Q: What does DFT (r2SCAN) give for Y3Ir (021) (Pnma) (remark: perhaps lowered by a distortion)?
A: The surface energy is 1.10 J/m2.

Task: estimate the r2SCAN+rVV10 result for Cs3AlTe3 (P21/c).
Answer: shear modulus 6 GPa and Young's modulus 15 GPa

Q: What does DFT (r2SCAN) give for the (111) surface of SrAl4O7 (C2/c)?
A: The surface energy is 1.28 J/m2.

Task: estimate the r2SCAN+rVV10 result for Ba3InAs3 (Pnma).
Answer: density 5.36 g/cm³, energy above competing phases -36 meV/atom and cohesive energy 3.88 eV/atom

Task: estimate the hybrid DFT (HSE06) result for monoclinic Cu2SiS3 (Cc).
Answer: calculated least direct gap 2.46 eV
Experiment gives it a band gap of 2.56 eV (powder).

Q: What does evGW0 give for H2S3 (Fdd2)?
A: The calculated band gap is 5.64 eV.

Task: estimate the DFT (r2SCAN) result for RbAg3Te2 (P-1) (no spin).
Answer: density 6.33 g/cm³ and cohesive energy 2.79 eV/atom

Task: estimate the DFT (r2SCAN) result for ZrMnFe (Amm2).
Answer: shear modulus 76 GPa and Young's modulus 185 GPa

Task: estimate the r2SCAN+U result for Sr2La2CoW2O12 (R-3m) (remark: the magnetic order is undecided).
Answer: largest atomic moment 2.59 μB, magnetisation 0.14 T and lead of parallel spins over the best other order 0.0 meV per magnetic atom

Q: What does the relaxation of a second structure type (r2SCAN) give for hexagonal GaP?
A: The calculated change of the functional's gap to the rock-salt form is -1.73 eV and the change of volume to the rock-salt form is -17.3 %.

Q: What does DFT (r2SCAN) give for Zr2Al3C4 (P63/mmc)?
A: The calculated band gap is 0.00 eV.

Task: estimate the DFT (r2SCAN) result for Mn4N3 (P4/mmm).
Answer: density 6.13 g/cm³, energy above competing phases 17 meV/atom, cohesive energy 4.47 eV/atom and states at Fermi level 0.32 per eV per atom

Task: estimate the DFT (r2SCAN) result for YPt2B (11-23) (P6222).
Answer: surface energy 1.95 J/m2

Task: estimate the hybrid DFT (HSE06) result for In2Te (Pnma).
Answer: calculated band gap 0.00 eV

Task: estimate the r2SCAN+rVV10 result for CuMnP2Se6 (C2).
Answer: formation energy -0.32 eV/atom

Q: What does DFT (r2SCAN) give for MnFeGa (P63/mmc)?
A: The bulk modulus is 148 GPa.

Task: estimate the DFT (r2SCAN) result for Ca2RhCu3 (Cm).
Answer: bulk modulus 75 GPa

Task: estimate the r2SCAN+rVV10 result for Ba2SnSe3F2 (Pnma).
Answer: formation energy -2.43 eV/atom

Task: estimate the r2SCAN+DMFT at 600 K, paramagnetic result for AlCrF5 (Immm).
Answer: largest instantaneous local moment along one axis by DMFT 3.96 μB, paramagnet's largest lasting local moment along one axis by DMFT 3.95 μB and gap of the paramagnet by DMFT 3.27 eV

Q: What does DFT (PBEsol) give for Sc2Co (I4/mcm)?
A: The density is 4.62 g/cm³, the energy above competing phases is 18 meV/atom and the states at Fermi level is 1.22 per eV per atom.

Task: estimate the DFT (r2SCAN) result for NaFeAlH6 (F-43m).
Answer: volume 6.8 Å³/atom

Task: estimate the DFT (r2SCAN) result for the (111) surface of Rb2NaBiF6 (Fm-3m).
Answer: surface energy 0.39 J/m2

Task: estimate the r2SCAN+rVV10 result for the (0001) surface of In2TeSe (P-6m2).
Answer: surface energy 0.13 J/m2

Q: What does DFT (r2SCAN) give for GeSi2O6 (C2)?
A: The formation energy is -2.59 eV/atom.

Task: estimate the diffusion Monte Carlo on cohesion (with LDA's fixed nodes) result for Li2CaI4 (C2/m).
Answer: cohesive energy by diffusion Monte Carlo 3.11 eV per atom

Q: What does r2SCAN+rVV10 give for Sn5Se6 (010) (C2/m)?
A: The work function is 4.78 eV.

Task: estimate the hybrid DFT (HSE06) result for LiSr2GaAs2F2 (P-4m2).
Answer: calculated least direct gap 1.63 eV

Task: estimate the DFT (r2SCAN) result for Fe5Co4Ge (110) (C2/m).
Answer: surface energy 2.55 J/m2

Q: What does DFT (r2SCAN) give for KLiS (P4/nmm)?
A: The volume is 21.5 Å³/atom.

Q: What does DFT (r2SCAN) give for CaPd3O4 (110) (Pm-3n)?
A: The surface energy is 1.78 J/m2.

Task: estimate the DFT (r2SCAN) result for Ta2N (P-3m1).
Answer: density 15.60 g/cm³, energy above competing phases 121 meV/atom, cohesive energy 7.77 eV/atom and states at Fermi level 0.38 per eV per atom
Measurements on Ta2N (P63/mmc) find a cohesive energy of 7.98 eV per atom (atomization enthalpy at 298 K, thermochemical cycle). Measurements on Ta2N (hexagonal L'3, P63/mmc) find a density of 15.86 g/cm³ (X-ray density).

Q: What does DFT (r2SCAN) give for Zr3Tc2Zn (11-20) (P-3m1)?
A: The surface energy is 2.06 J/m2.